{"formula": "Ta5Mn", "sg": "#65", "xc": "PBEsol", "density of electronic states g(E) within roughly 0.2 eV on either side of the Fermi level [states/eV per atom]": 0.994}
{"formula": "Nb2MoNi", "sg": "#123", "xc": "r2SCAN", "remark": "doubtful", "mean Fermi velocity ⟨vF⟩ [10⁵ m/s]": 3.301}
{"formula": "SnS", "sg": "P21/m", "case": "+1% biaxial strain in the (001) plane", "xc": "optB88-vdW", "electron band mass [m0]": 0.22, "expt.": "unstrained SnS (Pnma): electron mass 0.45 m_e (density-of-states, approximate)"}
{"formula": "Nb11Ta", "sg": "#65", "case": "under 3 GPa", "xc": "r2SCAN+D3(BJ)-ATM", "density of electronic states g(E) within roughly 0.4 eV on either side of the Fermi level [states/eV per atom]": 1.334}
{"formula": "Co2HfSi2", "sg": "I4/mmm", "case": "+2% uniaxial strain along [110]", "xc": "PBEsol", "density of electronic states g(E) within roughly 0.2 eV on either side of the Fermi level [states/eV per atom]": 0.560, "strain energy [meV per atom]": 4.872, "axial stress under uniaxial loading (tensile positive) [GPa]": 5.559}
{"formula": "wolframite-type NiWO4", "case": "under 8 GPa", "xc": "sX-LDA", "largest local magnetic moment (spin contribution) [μ_B]": 1.803, "expt.": "NiWO4 (P2/c) at ambient pressure: ordered moment 2.25 μB (single crystal, for Ni, single-crystal neutron diffraction)"}
{"formula": "Cs2MoI3Br3", "sg": "#164", "case": "(0001) plane strained biaxially by -2%", "xc": "PET-OMat-S (machine-learned potential)", "volume per atom [A^3/atom]": 41}
{"formula": "Zr8In4Zn3Ga", "sg": "I4/mmm", "xc": "PET-OMat-S (machine-learned potential)", "C44 [GPa]": 68.29, "Poisson's ratio from the Hill-averaged bulk and shear moduli": 0.323, "polycrystalline longitudinal elastic wave velocity vl [km/s]": 4.386, "polycrystalline shear wave velocity [km/s]": 2.244, "Debye temperature ΘD from the average sound velocity [K]": 273.8}
{"formula": "SnMo3Se3Te5", "sg": "#156", "xc": "rev-vdW-DF2", "mass density [g/cm3]": 7.205, "average nearest-neighbour interatomic distance [angstrom]": 2.777, "a [angstrom]": 3.424, "cell length c [angstrom]": 29.09, "average of the 6 shortest interatomic distances from the Sn site [angstrom]": 3.278}
{"formula": "Ba4AsTe2I", "sg": "#139", "xc": "evGW@r2SCAN", "calculated minimum direct band gap [eV]": 1.992}
{"formula": "InSH", "sg": "Pm", "case": "-2% uniaxial strain along [001]", "xc": "HSE06+D3", "calculated VBM–CBM gap [eV]": 2.7}
{"formula": "Cs2La2SSe3", "sg": "#156", "xc": "PBEsol", "Debye temperature ΘD from the average sound velocity [K]": 200.7}